First-principles data

Formula  Space group  System  Method  Remark  Result  experiment
rock-salt VC  Fm-3m  (001) surface, 12.5 Å film  DFT (PBE)  -  average nearest-neighbor distance ⟨dNN⟩ 2.020 Å; geometric slab thickness excluding atomic radii 10.49 Å; smallest interatomic separation 1.929 Å  -
wurtzite carborundum (10-10) surface  -  slab thickness 21.4 Å, H-passivated  PBE+D3(BJ)  -  valence band maximum below the vacuum level 4.92 eV  -
CdTiBr3Cl3  -  sheet  PET-OMat-S (machine-learned potential)  -  ΔHf -1.38 eV per atom  -
α-disodium disulfide  -  -  DFT (PBE)  -  calculated E_gap 0.75 eV  -
anatase TiO2  I41/amd  (110) surface, 6.6 Å film  HSE06 hybrid DFT  -  calculated lowest direct band-gap energy E_dir 3.730 eV  bulk TiO2 (anatase, I41/amd): smallest direct gap 3.98 eV (experiment quoted from earlier work)
Sb2Cl3I3  P31m  sheet, 2 layers  DFT-LDA  doubtful  valence band maximum below the vacuum level 6.94 eV  -
VSn2PtS8  P2  sheet, 1 layer thick  vdW-DF2  doubtful: it includes the strain energy of another functional's geometry  ΔHf -0.41 eV per atom  -
gallium monosulfide  R-3m  sheet, 2-layer slab  DFT-LDA  doubtful: it includes the strain energy of another functional's geometry  cleaving energy 0.16 J/m2  -
ordered Ga0.5Al0.5BN2 (11-20) surface  P3m1  7.2 Å slab  DFT (PBE)  -  CBM depth below vacuum 2.99 eV  -
Ag3Pb3AuSb  Pmm2  -  r2SCAN meta-GGA  -  calculated E_gap 0.00 eV  -
Y4S5O  P21212  -  DFT (PBEsol)  -  ΔHf -2.32 eV per atom  -
theta-Al2Cu (101) surface  I4/mcm  7.5 Å slab  DFT (PBEsol)  -  density of states N(E) averaged over approximately EF ± 0.2 eV 0.330 states/eV per atom  -
ordered Hf0.5Ti0.5O2 (001) surface  C2/m  14.5 Å slab  DFT (PBE)  doubtful: it includes the strain energy of another functional's geometry  surface energy σ 0.81 J/m2  -
In5P3Bi2  I-4m2  Si_In (site 3 of 3), 10% Si-doped  TPSS  -  density of states N(E) averaged over approximately EF ± 0.4 eV 0.131 states/eV per atom  -
K2Zn6O7  P42/mnm  -  MACE-MPA-0 (machine-learned potential)  -  ΔHf -1.53 eV per atom  -
MoCoNiSi6 (100) surface  I4mm  3.6 Å slab  DFT (PBE)  -  average nearest-neighbor distance ⟨dNN⟩ 2.321 Å; geometric slab thickness excluding atomic radii 3.163 Å; smallest interatomic separation 2.235 Å  -
iron palladium (10-10) surface  P63/mmc  9.3 Å slab  DFT (PBEsol)  -  surface energy σ 1.81 J/m2  -
CsH2PO4  P21/m  neutral Cs vacancy, 32-atom cell, from the pure elements  SevenNet-l3i5+D3(BJ) (machine-learned potential)  -  formation energy 5.05 eV  -
Ba3Sn2RuO9  P-3m1  -  DFT (PBEsol)  doubtful  density of states N(E) averaged over approximately EF ± 0.4 eV 0.256 states/eV per atom; spin polarisation of the electronic states near the Fermi level -79.43 %; maximum local spin moment 1.348 μB  -
ordered Na0.5Li0.5AlO2  C2/m  -  HSE06@PBE  -  calculated E_gap 7.39 eV  -
IrCoSi2 (100) surface  P21  4.6 Å slab  revPBE  -  valence band maximum below the vacuum level 4.64 eV  -
dilithium metasilicate  Cmc21  -  HSE06@PBE  -  calculated lowest direct band-gap energy E_dir 7.500 eV  -
InGaScAlO6  Cm  -  DFT-LDA  doubtful: it includes the strain energy of another functional's geometry  ΔHf -2.68 eV per atom  -
nitrate of potash-IV (010) surface  -  7.9 Å slab  HSE06 hybrid DFT  -  valence band maximum below the vacuum level 7.54 eV  -